DFT results

We ran HISS+SOC on YScC (space group P2/m) (remark: without LO-TO splitting) and found that its maximum zone-center phonon frequency (no LO-TO splitting) is 572 cm-1. When silicon monophosphide (space group C2/m, #12) ([010] axis strained uniaxially by -1.5%) is calculated with rVV10 (remark: without LO-TO splitting), the maximum zone-center phonon frequency (no LO-TO splitting) is 529 cm-1. Experiment gives unstrained SiP (Cmc21) a highest zone-centre phonon of 554 cm⁻¹ (polarised Raman).